Compound; Symmetry; Case; Functional; Remark; Highest zone-center phonon frequency [cm-1]; lab value
K2NiO2; I4/mmm; -1% biaxial strain in the (001) plane; DFT-PBEsol; without LO-TO splitting; 828; -
ordered Sn0.5Si0.5O2; P-3m1; -; rigid-ion Morse (force field); without LO-TO splitting; 1100; -
LaIrSi3; I4mm; (001) in-plane biaxial strain of -3%, no out-of-plane cell relaxation; PET-OMat-S (machine-learned potential); without LO-TO splitting; 408; -
NbTeF2; P4/mmm; (001) in-plane biaxial strain of +3.6%, no out-of-plane cell relaxation; DFT-PBEsol; without LO-TO splitting; 376; -
SrTiO3 (strontium titanium oxide); Pm-3m; at 20 GPa; DFT-PBEsol; without LO-TO splitting; 650; SrTiO3 (cubic perovskite, Pm-3m) at ambient pressure: highest zone-centre phonon = 546 cm⁻¹ (earlier experimental reports)
B6N5As; R32; -; GFN1-xTB (tight binding); without LO-TO splitting; 1384; -
PbSe (lead(II) selenide); Cmcm; uniaxial [100] strain of -1.2%; GFN1-xTB (tight binding); "doubtful: it relaxed to a cell whose proportions differ from the given one's by over 8%; without LO-TO splitting"; 189; -
L10 NiCu; -; -; DFT-PBE; without LO-TO splitting; 270; -
BaZnF4 (barium zinc fluoride); Cmc21; uniaxial [100] strain of +0.5%; DFT-r2SCAN; without LO-TO splitting; 488; -
AgCu2Ga; F-43m; -; DFT-PBEsol; without LO-TO splitting; 191; -
MgCdSn2As4; I-4; -; PET-OMat-S+D3(BJ) (machine-learned potential); without LO-TO splitting; 291; -
ordered InSe0.5S0.5; R3m; (0001)-plane biaxial strain: -0.75%; optB88-vdW; without LO-TO splitting; 262; -
GaB2N2P; P3m1; -; DFT-PBEsol; without LO-TO splitting; 993; -
SnO2; P3221; on the lattice of TiO2; DFT-PBE; without LO-TO splitting; 768; unstrained SnO2 (rutile (cassiterite), P42/mnm): highest zone-centre phonon = 773 cm⁻¹ (Raman)
Al3As2Sb; P3m1; -0.5% biaxial strain in the (0001) plane; SevenNet-0+D3(BJ) (machine-learned potential); without LO-TO splitting; 344; -
SbAlP2; Cm; -; DFT-PBEsol; without LO-TO splitting; 430; -
B2 ScAl; Pm-3m; -; DFT-PBEsol; without LO-TO splitting; 291; -
Cs3BrI2; P4/mmm; -; DFT-PBEsol; without LO-TO splitting; 88; -
ordered ZnSe0.5Te0.5; P3m1; -; DFT-PBE; without LO-TO splitting; 197; -
MgY2H8; -; sheet; DFT-PBEsol; without LO-TO splitting; 1717; -
CuO (copper(II) oxide); P42/mmc; +3% [110]/[001] shear strain; MACE-MPA-0 (machine-learned potential); without LO-TO splitting; 459; unstrained CuO (monoclinic tenorite, C2/c): highest zone-centre phonon = 633.5 cm⁻¹ (powder, in situ Raman)
Fe3Al (triiron aluminide); Fm-3m; at 10 GPa; DFT-r2SCAN; "doubtful; without LO-TO splitting"; 386; -
In2NP; Pmc21; uniaxial [100] strain of +1%; SevenNet-l3i5+D3(BJ) (machine-learned potential); without LO-TO splitting; 471; -
Hg3S2Se; P3m1; at the lattice parameters of Cd3S2Se; DFT (LDA); without LO-TO splitting; 297; -
BaAuInAs2; P3m1; -; optB88-vdW; without LO-TO splitting; 187; -
RuSe2 (ruthenium diselenide); Pnnm; -; DFT-PBEsol; without LO-TO splitting; 289; -
rock-salt YP; Fm-3m; -; DFT-PBE; without LO-TO splitting; 239; -
BC2As; Pmm2; (100)-plane biaxial strain: +1%; DFT-PBEsol; without LO-TO splitting; 932; -
Pb2MgBr6; P-3m1; -; PET-OMAD-S (machine-learned potential); without LO-TO splitting; 281; -
vacancy-ordered double perovskite rubidium hexachlorostannate; Fm-3m; -; DFT-PBEsol; without LO-TO splitting; 300; highest zone-centre phonon = 318 cm⁻¹ (at room temperature, by Raman spectroscopy, on small crystals)
CuCoAl2; Fm-3m; -; DFT (LDA); without LO-TO splitting; 352; -
TmHg; Pm-3m; -; PET-OMat-S (machine-learned potential); without LO-TO splitting; 76; -